PET-OMat-S (machine-learned potential) gives HfAlTaN3 (P3m1) an arithmetic mean of the Voigt and Reuss shear moduli of 123.3 GPa, a Young's modulus E in the Hill approximation of 319.4 GPa, a single-crystal elastic constant C11 of 385.9 GPa, a single-crystal elastic constant C12 of 170.5 GPa, a single-crystal elastic constant C13 of 201.5 GPa and a single-crystal elastic constant C33 of 423.6 GPa.
LDA gives BaK2S2 (P-3m1, No. 164) an arithmetic mean of the Voigt and Reuss shear moduli of 16.09 GPa, a Young's modulus E in the Hill approximation of 41.83 GPa, a single-crystal elastic constant C11 of 58.55 GPa, a single-crystal elastic constant C12 of 25.70 GPa and a single-crystal elastic constant C13 of 26.34 GPa.
vdW-DF gives K2PtH6 (Fm-3m, No. 225) an arithmetic mean of the Voigt and Reuss shear moduli of 9.53 GPa, a Young's modulus E in the Hill approximation of 24.14 GPa, a single-crystal elastic constant C11 of 29.11 GPa, a single-crystal elastic constant C12 of 11.29 GPa and a single-crystal elastic constant C44 of 9.97 GPa.
GGA-PBE gives YGa3N4 (Pm-3m, No. 221) an arithmetic mean of the Voigt and Reuss shear moduli of 99.53 GPa, a Young's modulus E in the Hill approximation of 248.7 GPa, a single-crystal elastic constant C11 of 251.4 GPa, a single-crystal elastic constant C12 of 122.1 GPa, a single-crystal elastic constant C44 of 132.9 GPa and a Poisson's ratio ν_H in the Hill approximation of 0.249.
SevenNet-l3i5 (machine-learned potential) predicts that Ge3Hf3N8 (R-3m) has an arithmetic mean of the Voigt and Reuss shear moduli of 103.2 GPa, a Young's modulus E in the Hill approximation of 260.7 GPa, a single-crystal elastic constant C11 of 332.3 GPa, a single-crystal elastic constant C12 of 107.4 GPa, a single-crystal elastic constant C13 of 108.2 GPa and a single-crystal elastic constant C33 of 340.9 GPa.
MACE-MPA-0 (machine-learned potential) predicts that PbGeSi10 (Cm, No. 8) has an arithmetic mean of the Voigt and Reuss shear moduli of 37.46 GPa, a Young's modulus E in the Hill approximation of 96.24 GPa, a Poisson's ratio ν_H in the Hill approximation of 0.285, a longitudinal sound speed in the polycrystalline material of 5.948 km/s, a v_t (polycrystal) of 3.264 km/s and a Debye temperature from elastic constants of 386.2 K.
PET-OMat-S (machine-learned potential) predicts that HfVGe2 (R-3m, No. 166) has an arithmetic mean of the Voigt and Reuss shear moduli of 33.01 GPa, a Young's modulus E in the Hill approximation of 91.35 GPa, a single-crystal elastic constant C11 of 175.1 GPa, a single-crystal elastic constant C12 of 87.85 GPa, a single-crystal elastic constant C13 of 125.1 GPa and a single-crystal elastic constant C33 of 152.9 GPa.
PET-OMat-S (machine-learned potential) predicts that Cs3Mn2CrF12 (Amm2) has an arithmetic mean of the Voigt and Reuss shear moduli of 13.36 GPa and a Young's modulus E in the Hill approximation of 34.46 GPa.
GGA-PBE gives In2AlAs3 (I-4m2, No. 119) an arithmetic mean of the Voigt and Reuss shear moduli of 29.24 GPa, a Young's modulus E in the Hill approximation of 74.35 GPa, a single-crystal elastic constant C11 of 99.94 GPa, a single-crystal elastic constant C12 of 22.61 GPa, a single-crystal elastic constant C13 of 40.94 GPa and a single-crystal elastic constant C33 of 79.21 GPa.
PET-OMat-S (machine-learned potential) predicts that CaZrC4 (P-1, No. 2) (P-1 order with 50% unlike pairs) has an arithmetic mean of the Voigt and Reuss shear moduli of 44.58 GPa, a Young's modulus E in the Hill approximation of 116.7 GPa, a largest normal-mode wavenumber at the simulation cell's Brillouin-zone center of 1644 cm⁻¹, an E − E(C2/m ordering) of -0.468 meV per atom, a Poisson's ratio ν_H in the Hill approximation of 0.309 and a longitudinal sound speed in the polycrystalline material of 6.522 km/s.
GFN1-xTB (tight binding) predicts that Al5P3As2 (Imm2, No. 44) has an arithmetic mean of the Voigt and Reuss shear moduli of 34.30 GPa, a Young's modulus E in the Hill approximation of 88.24 GPa, a Poisson's ratio ν_H in the Hill approximation of 0.286, an empirically estimated Vickers hardness of 5.179 GPa, a longitudinal sound speed in the polycrystalline material of 6.263 km/s and a v_t (polycrystal) of 3.426 km/s.
SevenNet-l3i5+D3(BJ) (machine-learned potential) predicts that SrPbTi2O6 (Amm2, No. 38) has an arithmetic mean of the Voigt and Reuss shear moduli of 65.57 GPa, a Young's modulus E in the Hill approximation of 165.3 GPa, a Poisson's ratio ν_H in the Hill approximation of 0.261, a longitudinal sound speed in the polycrystalline material of 5.568 km/s, a v_t (polycrystal) of 3.167 km/s and a Debye temperature from elastic constants of 453.4 K.
PW91 gives RbSnBr3 (Pm-3m, No. 221) (at 2 GPa) an arithmetic mean of the Voigt and Reuss shear moduli of 9.76 GPa, a Young's modulus E in the Hill approximation of 26.27 GPa, a single-crystal elastic constant C11 of 64.84 GPa, a single-crystal elastic constant C12 of 10.09 GPa, a single-crystal elastic constant C44 of 4.05 GPa and a Poisson's ratio ν_H in the Hill approximation of 0.345.
SevenNet-0 (machine-learned potential) predicts that Sr2Mn2ZnPb3 (I4mm, No. 107) has an arithmetic mean of the Voigt and Reuss shear moduli of 13.74 GPa, a Young's modulus E in the Hill approximation of 34.99 GPa, a single-crystal elastic constant C11 of 41.80 GPa, a single-crystal elastic constant C12 of 20.84 GPa, a single-crystal elastic constant C13 of 16.00 GPa and a single-crystal elastic constant C33 of 42.15 GPa.
In experiments on GaAs (F-43m), the shear modulus is 46.6 GPa, the Young's modulus is 116 GPa, the C11 is 118.8 GPa (zinc blende), the C12 is 53.72 GPa (zincblende, single crystal, 298 K, adiabatic) and the C44 is 59.4 GPa (zinc blende, 300 K). PET-OMat-S (machine-learned potential) gives zincblende GaAs (F-43m, No. 216) an arithmetic mean of the Voigt and Reuss shear moduli of 38.34 GPa, a Young's modulus E in the Hill approximation of 94.53 GPa, a single-crystal elastic constant C11 of 95.18 GPa, a single-crystal elastic constant C12 of 40.85 GPa and a single-crystal elastic constant C44 of 48.30 GPa.
GFN1-xTB (tight binding) predicts that In3P2As (P3m1, No. 156) has an arithmetic mean of the Voigt and Reuss shear moduli of 20.57 GPa, a Young's modulus E in the Hill approximation of 55.60 GPa, a single-crystal elastic constant C11 of 94.10 GPa, a single-crystal elastic constant C12 of 48.99 GPa, a single-crystal elastic constant C13 of 43.55 GPa and a single-crystal elastic constant C33 of 101.4 GPa.
MACE-MPA-0 (machine-learned potential) gives GeTi3O8 (C2/m, No. 12) an arithmetic mean of the Voigt and Reuss shear moduli of 106.6 GPa, a Young's modulus E in the Hill approximation of 271.2 GPa, a Poisson's ratio ν_H in the Hill approximation of 0.272, a longitudinal sound speed in the polycrystalline material of 8.636 km/s, a v_t (polycrystal) of 4.834 km/s and a Debye temperature from elastic constants of 732.9 K.
Measurements on Zr (P63/mmc) find a shear modulus of 35 GPa (hcp), a Young's modulus of 94.5 GPa (hcp, average), a C11 of 143.4 GPa (single crystal, ultrasonic), a C12 of 72.8 GPa (single crystal, ultrasonic), a C13 of 65.3 GPa (single crystal, 298 K) and a C33 of 173 GPa. PET-OMat-S (machine-learned potential) predicts that hcp Zr has an arithmetic mean of the Voigt and Reuss shear moduli of 28.43 GPa, a Young's modulus E in the Hill approximation of 77.08 GPa, a single-crystal elastic constant C11 of 121.9 GPa, a single-crystal elastic constant C12 of 76.35 GPa, a single-crystal elastic constant C13 of 61.84 GPa and a single-crystal elastic constant C33 of 157.7 GPa.
PET-OMAD-S (machine-learned potential) gives PbSiGe2 (P-4m2, No. 115) an arithmetic mean of the Voigt and Reuss shear moduli of 24.47 GPa, a Young's modulus E in the Hill approximation of 63.85 GPa, a single-crystal elastic constant C11 of 90.36 GPa, a single-crystal elastic constant C12 of 35.82 GPa, a single-crystal elastic constant C13 of 39.70 GPa and a single-crystal elastic constant C33 of 79.61 GPa.
SevenNet-0 (machine-learned potential) predicts that VCr2N3 (P-6m2) has an arithmetic mean of the Voigt and Reuss shear moduli of 103.7 GPa, a Young's modulus E in the Hill approximation of 283.7 GPa, a single-crystal elastic constant C11 of 449.5 GPa, a single-crystal elastic constant C12 of 304.9 GPa, a single-crystal elastic constant C13 of 235.4 GPa and a single-crystal elastic constant C33 of 844.1 GPa.
SevenNet-0 (machine-learned potential) gives InGaScAlSe6 (Cm) an arithmetic mean of the Voigt and Reuss shear moduli of 11.44 GPa, a Young's modulus E in the Hill approximation of 30.96 GPa, a Poisson's ratio ν_H in the Hill approximation of 0.353, a longitudinal sound speed in the polycrystalline material of 3.160 km/s, a v_t (polycrystal) of 1.506 km/s and a Debye temperature from elastic constants of 174.7 K.
PET-OMAD-S (machine-learned potential) predicts that Au2CuInSb (P3m1, No. 156) has an arithmetic mean of the Voigt and Reuss shear moduli of 10.59 GPa, a Young's modulus E in the Hill approximation of 30.60 GPa, a single-crystal elastic constant C11 of 121.5 GPa, a single-crystal elastic constant C12 of 94.39 GPa, a single-crystal elastic constant C13 of 67.69 GPa and a single-crystal elastic constant C33 of 130.2 GPa.
MACE-MPA-0 (machine-learned potential) gives La2YLuO6 (Pm, No. 6) an arithmetic mean of the Voigt and Reuss shear moduli of 32.03 GPa, a Young's modulus E in the Hill approximation of 85.46 GPa, a Poisson's ratio ν_H in the Hill approximation of 0.334, a longitudinal sound speed in the polycrystalline material of 4.296 km/s, a v_t (polycrystal) of 2.145 km/s and a Debye temperature from elastic constants of 289.2 K.
As measured, HgTe (F-43m) has a shear modulus of 14.7 GPa and a Young's modulus of 39.4 GPa (290 K, Hill average from single-crystal stiffnesses). GGA-PBEsol predicts that cinnabar HgTe (P3121, No. 152) has an arithmetic mean of the Voigt and Reuss shear moduli of 14.95 GPa, a Young's modulus E in the Hill approximation of 38.75 GPa, a single-crystal elastic constant C11 of 48.10 GPa, a single-crystal elastic constant C12 of 16.48 GPa, a single-crystal elastic constant C13 of 25.84 GPa and a single-crystal elastic constant C33 of 56.35 GPa.
LDA predicts that InTe (P63/mmc, No. 194) (on the lattice of InSe) (remark: doubtful) has an arithmetic mean of the Voigt and Reuss shear moduli of 20.36 GPa, a Young's modulus E in the Hill approximation of 55.49 GPa, a single-crystal elastic constant C11 of 90.20 GPa, a single-crystal elastic constant C12 of 52.99 GPa, a single-crystal elastic constant C13 of 48.24 GPa and a single-crystal elastic constant C33 of 134.8 GPa.
GGA-PBEsol predicts that LaYO3 (P3m1, No. 156) has an arithmetic mean of the Voigt and Reuss shear moduli of 40.04 GPa, a Young's modulus E in the Hill approximation of 109.2 GPa, a single-crystal elastic constant C11 of 225.0 GPa, a single-crystal elastic constant C12 of 144.8 GPa and a single-crystal elastic constant C13 of 89.99 GPa.
GGA-PBE predicts that PTaO4 (Cmmm, No. 65) (remark: doubtful) has an arithmetic mean of the Voigt and Reuss shear moduli of 83.68 GPa, a Young's modulus E in the Hill approximation of 193.2 GPa, a Poisson's ratio ν_H in the Hill approximation of 0.154, a longitudinal sound speed in the polycrystalline material of 5.502 km/s, a v_t (polycrystal) of 3.518 km/s and a Debye temperature from elastic constants of 512.9 K.
PET-MAD-S 1.6 (machine-learned potential) gives InW3 (Fm-3m, No. 225) an arithmetic mean of the Voigt and Reuss shear moduli of 49.30 GPa, a Young's modulus E in the Hill approximation of 138.6 GPa, a single-crystal elastic constant C11 of 251.8 GPa, a single-crystal elastic constant C12 of 240.5 GPa, a single-crystal elastic constant C44 of 138.4 GPa and a Poisson's ratio ν_H in the Hill approximation of 0.405.
PET-MAD-S 1.6 (machine-learned potential) predicts that Zn5HgSe2Te4 (P3m1, No. 156) has an arithmetic mean of the Voigt and Reuss shear moduli of 22.54 GPa, a Young's modulus E in the Hill approximation of 58.49 GPa, a single-crystal elastic constant C11 of 77.31 GPa, a single-crystal elastic constant C12 of 33.33 GPa, a single-crystal elastic constant C13 of 28.38 GPa and a single-crystal elastic constant C33 of 99.85 GPa.
r²SCAN predicts that CaNb2O6 (Fm-3m) has an arithmetic mean of the Voigt and Reuss shear moduli of 102.8 GPa, a Young's modulus E in the Hill approximation of 264.2 GPa, a single-crystal elastic constant C11 of 451.8 GPa, a single-crystal elastic constant C12 of 80.69 GPa and a single-crystal elastic constant C44 of 67.75 GPa.
MACE-MPA-0 (machine-learned potential) predicts that Lu2SbBi (R-3m, No. 166) has an arithmetic mean of the Voigt and Reuss shear moduli of 32.68 GPa, a Young's modulus E in the Hill approximation of 82.61 GPa, a single-crystal elastic constant C11 of 100.2 GPa, a single-crystal elastic constant C12 of 32.50 GPa, a single-crystal elastic constant C13 of 43.39 GPa and a single-crystal elastic constant C33 of 86.00 GPa.
MACE-MPA-0+D3(BJ) (machine-learned potential) predicts that Zr2HfSiO8 (I-4) has an arithmetic mean of the Voigt and Reuss shear moduli of 32.06 GPa, a Young's modulus E in the Hill approximation of 91.61 GPa, a single-crystal elastic constant C11 of 330.6 GPa, a single-crystal elastic constant C12 of 223.3 GPa, a single-crystal elastic constant C13 of 129.1 GPa and a single-crystal elastic constant C33 of 320.1 GPa.